Calculated properties

formula	symmetry	system	functional	calculated band gap [eV]	experimental value
Y$_2$IrSi$_2$	-	(100)-oriented slab, ~13 Å thick, indexed on the ordered crystal's axes, outermost Y replaced by Lu	HSE06	0.00	-
ceria (CeO2)	Fm-3m	(111) surface, 12.5 Å film	HSE06	3.57	bulk CeO2 (fluorite, Fm-3m): band gap = 3.2 eV (single crystal, UV-visible absorption)
orthorhombic silicon carbide	Amm2, #38	-	HSE06	1.10	SiC (8H, P63mc): band gap = 2.86 eV (indirect, exciton gap)
monoclinic CaAuBiSe$_3$(010) surface	P2$_1$/m, #11	6.0 Å thick film	HSE06	2.56	-
MoPtPd	-	(110) film, about 11 Å thick (on the ordered crystal's own axes)	r²SCAN	0.00	-
cubic Rb$_2$PdF$_6$(111) surface	Fm-3m, #225	14.8 Å thick film	sX-LDA	5.25	-
monoclinic ordered PbSe$_{0.375}$Te$_{0.625}$	P2/m, #10	-	HSE06	0.86	-
tetragonal MgSc$_3$Ni$_2$(110) surface	P4/mmm, #123	8.9 Å thick film	HSE06	0.00	-
tetragonal ZrTa$_2$Al$_4$(101) surface	I4/mmm, #139	4.2 Å thick film	HSE06	0.00	-
CaPdBi	Pnma	(100) surface, 11.1 Å film	PBEsol	0.00	-
Ti5Te4	I4/m	(101) surface, 3.4 Å film	HSE06	0.55	-
tetragonal PdNiP	P4/nmm, #129	-	LDA	0.00	-